HSE06 hybrid DFT run on cubic ZnO (F4̄3m) finished: volume per atom = 12 Å^3/atom [observed: ZnO (P63mc): volume 11.80 Å³/atom (diffraction)]
optPBE-vdW run on monoclinic SnH₄ (C2/c), under 1 GPa pressure finished: volume per atom = 14 Å^3/atom
PET-OMAD-S (machine-learned potential) run on rhombohedral Na₂Li₂BaP₂ (R3̄m) finished: volume per atom = 22 Å^3/atom
DFT-LDA run on rhombohedral VW₂N₃ (R32) finished: volume per atom = 9 Å^3/atom
HSEsol run on monoclinic Zr₆Ga₂FeN₃ (C2/m) finished: volume per atom = 16 Å^3/atom
DFT (PBEsol) run on orthorhombic ordered Si₀.₅Sn₀.₅ (I2₁2₁2₁) finished: volume per atom = 27 Å^3/atom
r2SCAN meta-GGA run on Cu2CdSiSe4 (Pmn21), +1% uniaxial strain along [100] finished: volume per atom = 22 Å^3/atom
PET-MAD-S 1.6 (machine-learned potential) run on rhombohedral BaCu₂Al (R3̄m), +1.5% uniaxial deformation along [0001] finished: volume per atom = 23 Å^3/atom
MACE-MPA-0 (machine-learned potential) run on Ce3FeN (Pm-3m) (remark: not the ground state) finished: volume per atom = 22 Å^3/atom
AM05 run on tetragonal RhZn₂Ga (P4/mmm) finished: volume per atom = 14 Å^3/atom
DFT-LDA run on orthorhombic V₃B₄ (Immm) finished: volume per atom = 8 Å^3/atom [observed: volume 8.62 Å³/atom (295 K, diffraction)]
rVV10 run on rhombohedral C₃H₁₂GaN (R3m) finished: volume per atom = 9 Å^3/atom [observed: volume 9.78 Å³/atom (150 K, diffraction)]
HSEsol run on monoclinic Ag₂CO₃ finished: volume per atom = 12 Å^3/atom [observed: volume 12.57 Å³/atom (diffraction)]
r2SCAN meta-GGA run on orthorhombic AgLaY (Cmcm) finished: volume per atom = 28 Å^3/atom
r2SCAN meta-GGA run on tetragonal LaY₃Fe₄C₄ (I4mm) finished: volume per atom = 15 Å^3/atom
SG4 run on hexagonal PtAu (P6₃/mmc) finished: volume per atom = 16 Å^3/atom
r²SCAN+rVV10 run on monoclinic MgWO₄ (C2/c) finished: volume per atom = 12 Å^3/atom [observed: MgWO4 (P2/c): volume 11.00 Å³/atom (diffraction)]
PET-MAD-S 1.6+D3(BJ) (machine-learned potential) run on MgCdZn2TeSe3 (Cm) finished: volume per atom = 26 Å^3/atom
HSE06 hybrid DFT run on tetragonal NbMnRu₂ (P4/mmm) finished: volume per atom = 15 Å^3/atom
SCAN+rVV10 run on Na4BrF3 (Pm-3m) finished: volume per atom = 16 Å^3/atom
DFT-LDA run on monoclinic GeClBr (C2/m) finished: volume per atom = 26 Å^3/atom
DFT (PBEsol) run on cubic Y₆SnSiC₂ (Fm3̄m) finished: volume per atom = 22 Å^3/atom
rVV10 run on rhombohedral ordered GeSe₀.₅Te₀.₅ (R3m) finished: volume per atom = 28 Å^3/atom
HSE06 hybrid DFT run on MnRh2Al3 (P4/mmm), +1.5% biaxial strain in the (001) plane finished: volume per atom = 14 Å^3/atom
DFT-LDA run on cubic LiAg₂Ge (Fm3̄m) finished: volume per atom = 15 Å^3/atom [observed: volume 15.82 Å³/atom (diffraction)]
DFT-LDA run on tetragonal In₄BiSb₂Se (I4̄2m) finished: volume per atom = 34 Å^3/atom
DFT-LDA run on monoclinic TiSe₃ (P2₁/m) finished: volume per atom = 20 Å^3/atom
rev-vdW-DF2 run on tetragonal Pb₄CGe₃ (P4̄m2), (001) biaxial strain, ε = +1.5% finished: volume per atom = 30 Å^3/atom
rigid-ion Morse (force field) run on Ca2SrO3 (P-3m1) finished: volume per atom = 15 Å^3/atom
SG4 run on cubic CdLa₃O (Pm3̄m) finished: volume per atom = 25 Å^3/atom
GAM run on zinc-blende BeS finished: volume per atom = 15 Å^3/atom
HSE06 hybrid DFT run on rhombohedral Al₂NP (R3m), under 5 GPa pressure finished: volume per atom = 14 Å^3/atom